formula & symmetry & case & theory & remark & result & experimental value \\
\hline
HfWSi (hafnium tungsten silicide) & Fmmm & - & r2SCAN & - & cell length a 5.088 Å; lattice constant b 8.471 Å; c-axis lattice parameter 8.924 Å; crystal density 13.48 g/cm^3; mean NN distance 2.605 Å & - \\
Be2Zn3S4Te & R3m & - & r2SCAN & - & computed bandgap energy 1.9 eV & - \\
CsRbTe2 (cesium rubidium telluride) & Pmc2_1 & ε_biax = -2% in the (001) plane & PBEsol & - & minimum optical phonon frequency ω_min at the Γ point (imaginary modes negative) 22.33 cm^-1 & - \\
ZrNb3C4 & Pm-3m & - & SevenNet-0 (machine-learned potential) & - & cell volume per atom 12 Å³ per atom & - \\
InGaN2 (indium gallium nitride) & R3m & - & r2SCAN+SOC & doubtful: it includes the strain energy of another functional's geometry & formation energy -0.3 eV per atom & - \\
Ir-Ni-Cu-Al compound IrNiCuAl3 & P4mm & - & r2SCAN+rVV10 & - & density of states within about 0.2 eV of the Fermi energy 0.207 states/eV per atom & - \\
Ag4ZrTe3S & Cm & - & r2SCAN & - & cell volume per atom 29 Å³ per atom & - \\
Nb2PtAu & Cmmm & - & revTPSS & - & density of states within about 0.2 eV of the Fermi energy 0.655 states/eV per atom; Fermi velocity averaged over the Fermi surface 5.047 10⁵ m/s & - \\
zinc-blende SiGe & - & ε_biax = -1.2% in the (110) plane & MS2 & - & E_strain 4.191 meV/atom; average of the two in-plane principal stresses (tension taken as positive) -2.513 GPa & - \\
MgNi2AuN (magnesium nickel gold nitride) & P4/mmm & - & PET-OMat-S (machine-learned potential) & - & minimum optical phonon frequency ω_min at the Γ point (imaginary modes negative) 96.74 cm^-1 & - \\
CaY2O4 (calcium yttrium oxide) & Cmcm & - & GW (G0W0 from r2SCAN) & - & computed Eg^dir 5.213 eV & - \\
Be4Se3O & P-43m & - & r2SCAN & - & cell volume per atom 14 Å³ per atom & - \\
Ti2SiN & R-3m & - & HSE06 & - & cell volume per atom 12 Å³ per atom & - \\
Zr2InAs (zirconium indium arsenide) & Cm & - & optB86b-vdW & - & density of states within about 0.4 eV of the Fermi energy 0.547 states/eV per atom & - \\
In5GaAsPSb4 & Cm & - & PET-MAD-S 1.6 (machine-learned potential) & - & cell volume per atom 31 Å³ per atom & - \\
SnSi6C & Pm & - & HISS & doubtful: the cell isn't fully relaxed & cell volume per atom 18 Å³ per atom & - \\
ScAsO4 & P2_1/c & - & PBEsol & - & cell volume per atom 10 Å³ per atom & - \\
SrMgCo2Si2 (strontium magnesium cobalt silicide) & P-3m1 & - & HSEsol & doubtful & cell volume per atom 18 Å³ per atom & - \\
Ti-Au compound Ti3Au & P4/mmm & - & PBEsol & - & formation energy -0.3 eV per atom & - \\
VTe2 (vanadium telluride) & P-3m1 & - & rVV10 & - & formation energy -0.2 eV per atom & - \\
KInF2Cl2 & P4/mmm & - & TM & - & strong optical absorption onset E_onset at 10 μm⁻¹ 4.952 eV; reflectance (589 nm) 6.310 %; 589 nm refractive index 1.671; extinction coefficient at 589 nm 0.000; 193 nm refractive index 1.782; extinction coefficient at 193 nm 0.415 & - \\
Ag2ZnSnS3Se & Cm & - & PBEsol & - & computed bandgap energy 0.0 eV & - \\
BiOF & P6_3mc & - & PBEsol & - & cell volume per atom 14 Å³ per atom & BiOF (P4/nmm): volume = 14.57 Å³/atom (diffraction) \\
Ba-Au-Pb compound BaAuPb3 & I4mm & in the BaAuIn3 lattice & PBEsol & - & density of states within about 0.2 eV of the Fermi energy 0.450 states/eV per atom & - \\
WFeCoSi (tungsten iron cobalt silicide) & F-43m & - & r2SCAN & - & crystal density 11.25 g/cm^3; mean NN distance 2.502 Å; cell length a 5.778 Å; mean distance d_avg of the 8 nearest atoms from the W site 2.502 Å & - \\
ScAlPAs & Cc & - & PBEsol & - & bulk modulus B 55 GPa & - \\
Sr2PdPtGe6 & Amm2 & - & HSE06 & - & cell volume per atom 21 Å³ per atom & - \\
GeSi7 & Cm & ε_biax = -2.4% in the (001) plane & PBEsol+SOC & - & minimum optical phonon frequency ω_min at the Γ point (imaginary modes negative) 78.67 cm^-1 & - \\
ZnZr2N (zinc zirconium nitride) & R-3m & - & PBEsol & - & minimum optical phonon frequency ω_min at the Γ point (imaginary modes negative) 123.5 cm^-1; basal-plane ρe-ph at 300 K 39.54 μΩ·cm; phonon contribution to the c-axis resistivity at 300 K 53.00 μΩ·cm; λ 0.591; electronic mean free path ℓ at 300 K 3.649 nm & - \\
Heusler ZrPd2Al & Fm-3m & - & PET-OMat-S (machine-learned potential) & without LO-TO splitting & highest phonon wavenumber at q = 0 (without LO–TO splitting) 228 cm^-1 & - \\
Mg3ZnTe4 & P-43m & - & SCAN & doubtful: it includes the strain energy of another functional's geometry & alloy formation enthalpy from the F-43m parent compounds ZnTe and MgTe 15.16 meV/atom & - \\
Pb2CdSnSe4 (lead cadmium tin selenide) & R3m & - & HSE06 & - & formation energy -0.5 eV per atom & - \\